Calculated properties

According to r2SCAN+D3(BJ)-ATM+SOC, zircon lutetium vanadate (-1.2% uniaxial strain along [001]) has a volume of 12.6 Å³ per atom. Experiment gives unstrained LuVO4 (I41/amd) a volume of 12.80 Å³/atom (298 K, diffraction).
At the LDA level, tetragonal CsRbCaCl4 (space group I4mm, no. 107) (+2.4% biaxial strain in the (001) plane) shows a volume of 32.3 Å³ per atom.
At the MACE-MPA-0+D3(BJ) (machine-learned potential) level, monoclinic MgCd2HgSeTe3 (space group Cm, no. 8) shows a volume of 33.1 Å³ per atom.
At the r2SCAN level, orthorhombic BaAg2GeS4 (space group I222, no. 23) shows a volume of 23.9 Å³ per atom. Experiment gives BaAg2GeS4 (I-42m) a volume of 23.36 Å³/atom (diffraction).
According to LDA, tetragonal LaAg2Ga2 (space group I4/mmm, no. 139) has a volume of 19.8 Å³ per atom.
At the r2SCAN level, tetragonal CsCaP (space group P4/nmm, no. 129) (-1% biaxial strain in the (001) plane) shows a volume of 34.5 Å³ per atom.
According to LDA, Li2InGaO4 (space group I-4) has a volume of 11.6 Å³ per atom.
According to r2SCAN+rVV10, triclinic CuC2N2S2 (space group P-1, no. 2) has a volume of 16.7 Å³ per atom. As measured, it has a volume of 17.25 Å³/atom (300 K, diffraction).